Simulation summary

crystal & space group & system & method & remark & result & lab value \\
\hline
potassium zinc cobalt hydride (KZnCoH$_{6}$) & P312 & at 10 GPa & DFT-PBEsol & - & hole mass (harmonic mean over directions) 1.110 m_e & - \\
Y-Ru-In compound Y$_{3}$Ru$_{2}$In & P4/mmm & - & DFT-PBEsol & - & lowest optical phonon at the zone centre (negative if imaginary) 65.59 cm⁻¹ & - \\
cadmium gallium bismuth selenide (CdGaBiSe) & R3m & - & DFT-PBEsol & - & bulk modulus 46 GPa & - \\
PtRhNi & P3m1 & - & SevenNet-0 (machine-learned potential) & without LO-TO splitting & highest zone-center phonon frequency 278 cm-1 & - \\
BN & Fmm2 & +3% shear strain between [100] and [010] & N12-SX & - & hole mass (harmonic mean over directions) 0.902 m_e & - \\
C4H3F2N & Pbca & - & r²SCAN+D3(BJ) & doubtful & hole mass (harmonic mean over directions) 2.833 m_e & - \\
potassium gadolinium telluride (KGdTe$_{2}$) & R-3m & +1% strain applied along the [1-100] axis & DFT-PBEsol & - & lattice constant c 24.19 Å; density 5.352 g/cm³; mean distance to the nearest neighbour 3.189 Å; shortest distance from Te to its first shell of neighbours 3.093 Å; longest distance from Te to its first shell of neighbours 3.484 Å; mean transverse strain -0.278 % & unstrained KGdTe2 (R-3m): c = 24.433 Å (single crystal, single-crystal X-ray diffraction) \\
CdZnSSe & R3m & - & DFT (LDA) & - & formation energy -0.7 eV/atom & - \\